Computed values

orthorhombic Nb3Pd [Cmmm], (010) facet, 8.7 Å film by TASK → mean density of states in a window of roughly ±0.2 eV centred on E_F 0.910 states/eV per atom
rhombohedral Sb4Te3 [R-3m], Ta_Sb center (6-fold site), 1 in 16 by r²SCAN → net spin magnetic moment per cell 2.071 μ_B, largest local magnetic moment (spin contribution) 1.230 μ_B
tetragonal Ti4MoIr5 [P4/mmm], (101) facet, 8.5 Å film by N12 (remark: doubtful: it includes the strain energy of another functional's geometry) → γ_surf 2.79 J m⁻²
rhombohedral Cd2Zn3S2Se3 [R3m] by HSE06 → calculated band gap E_g 1.74 eV
HfTi2CrC4 [C2/m] by HSE06 → mean density of states in a window of roughly ±0.2 eV centred on E_F 0.192 states/eV per atom, spin polarization near E_F 52.32 %, largest local magnetic moment (spin contribution) 2.291 μ_B
Ni2AgIn [P-6m2], Hg substituting for Ag (site 2 of 3), 1 in 9 by r2SCAN+SOC → mean density of states in a window of roughly ±0.4 eV centred on E_F 0.895 states/eV per atom
rutile GeO2 [P4_2/mnm] by PBEsol+D3(BJ) → calculated maximum bandgap in the neighbourhood of the Fermi energy 1.577 eV, calculated occupied-unoccupied gap 1.577 eV [experiment: band gap = 4.68 eV (rutile, 10 K, optical absorption)]
filled skutterudite PrRu4As12, Mn_Ru center, 1 in 8 by r²SCAN → mean density of states in a window of roughly ±0.4 eV centred on E_F 0.424 states/eV per atom, spin polarization near E_F 42.52 %, net spin magnetic moment per cell 7.31 μ_B, largest local magnetic moment (spin contribution) 2.918 μ_B
hexagonal TiNi2 [P6_3/mmc], Al_Ni center (site 1 of 2), 1 in 24 by r²SCAN → substitutional energy -0.95 eV
hexagonal UCoAl [P-62m], (10-10) facet, 16.7 Å film by PBEsol → average nearest-neighbor distance ⟨d_NN⟩ 2.530 Å, vertical distance between the film's topmost and bottommost nuclei 15.47 Å, closest atom–atom distance 2.406 Å
tetragonal Fe2CrCSn [P4/mmm] by PBEsol → mean density of states in a window of roughly ±0.4 eV centred on E_F 0.920 states/eV per atom, spin polarization near E_F -18.16 %, largest local magnetic moment (spin contribution) 1.061 μ_B
TiRh2Al3, (110) film, about 8 Å thick (on the ordered crystal's own axes) by PBEsol → length of lattice vector a 4.152 Å, cell length b 9.785 Å, average nearest-neighbor distance ⟨d_NN⟩ 2.548 Å, vertical distance between the top and bottom atoms 6.480 Å